First-principles data

LaCo3Pd2 [Cmmm, no. 65], ε_[010] = -1%, uniaxial / r2SCAN / distance from cobalt to the furthest atom in its first coordination sphere: 2.653 Å / average lateral strain: 0.415 %
Ag2CuSbTe4 [I-42m, no. 121], uniaxially strained by +2% along [100], zero transverse strain / r²SCAN+rVV10 / electronic density of states near the Fermi level (within about 0.2 eV): 0.363 states/eV per atom / E(ε) − E(0): 2.241 meV atom⁻¹ / axial stress under uniaxial loading (tensile positive): 1.154 GPa
CdAg2ZrS4 [I-4, no. 82] / r²SCAN+rVV10 / hole effective mass (harmonic mean over directions): 1.075 m0
ZrO2 [Pbca, no. 61], cell parameters taken from SnO2 / SCAN+rVV10 / computed E_g^dir: 4.451 eV [expt.: unstrained ZrO2 (monoclinic, P21/c): smallest direct gap = 5.3 eV (electron energy loss spectroscopy)]